Calculated properties

MgV2O5 (Cmcm), external pressure of 3 GPa | HSE06 | magnetic moment 0.25 μB per atom
Mn2CP2O2 (C2/m) | mTASK | magnetic moment 0.00 μB per atom
Cs2CrBr6 (Fm-3m) | r2SCAN | magnetic moment 0.27 μB per atom
SrCrO2 (P4/mmm), (100) plane strained biaxially by -1% | PBEsol | magnetic moment 0.00 μB per atom
SmScSi (I4/mmm), (100) plane strained biaxially by -2.4% | PBEsol | magnetic moment 2.02 μB per atom
Co3N2 (I4/mmm) | OFR2 | magnetic moment 0.18 μB per atom
FeCoRuGe (P3m1), P3m1 atomic arrangement with 67% mixed pairs | HISS | magnetic moment 1.25 μB per atom; vs expt.: FeCoRuGe (F-43m): saturation moment per atom = 1.25 μB (5 K, isothermal magnetisation)
TmCuGe (P63mc) | HSE06 | magnetic moment 0.67 μB per atom
CdCr2SnO6 (R3) | PBEsol+U | magnetic moment 0.60 μB per atom
Fe2CoPt3 (P2/m) | optPBE-vdW | magnetic moment 1.49 μB per atom
TiRuO4 (C2/m) | LDA | magnetic moment 0.29 μB per atom
NaFeO6I (P312), external pressure of 5 GPa | r2SCAN+SOC | magnetic moment 0.22 μB per atom
Fe2NiB (I-4), +1.5% uniaxial strain along [100] | HSE06 | magnetic moment 1.56 μB per atom
KMn3O6 (C2/m) | r2SCAN | magnetic moment 0.80 μB per atom
Rb3ErV2O8 (P-3m1), fixed K3ErV2O8 cell | HSE06 | magnetic moment 0.21 μB per atom
Li14Mn2O9 (P-3), +3% (0001) biaxial strain, out-of-plane dimension fixed | r2SCAN+rVV10 | magnetic moment 0.40 μB per atom
IrRhNiAg (Cmm2) | r2SCAN | magnetic moment 0.52 μB per atom
Mn2OsSi (F-43m) | WC | magnetic moment 0.51 μB per atom
H4CrO2Cl2 (C2/m), spins parallel | PBE0 | magnetic moment 0.44 μB per atom
Fe2Pd3Ni3 (Pmmm) | HSE06 | magnetic moment 1.32 μB per atom
VMn2GaO6 (R3), (0001) plane strained biaxially by -1.6% | r2SCAN | magnetic moment 1.00 μB per atom
CdFeIr2 (Fm-3m) | SOGGA | magnetic moment 1.06 μB per atom
VSe2 (P63mc) | HSE06+D3(BJ) | magnetic moment 0.33 μB per atom
CrHgTe4 (P2/m) | r2SCAN | magnetic moment 0.00 μB per atom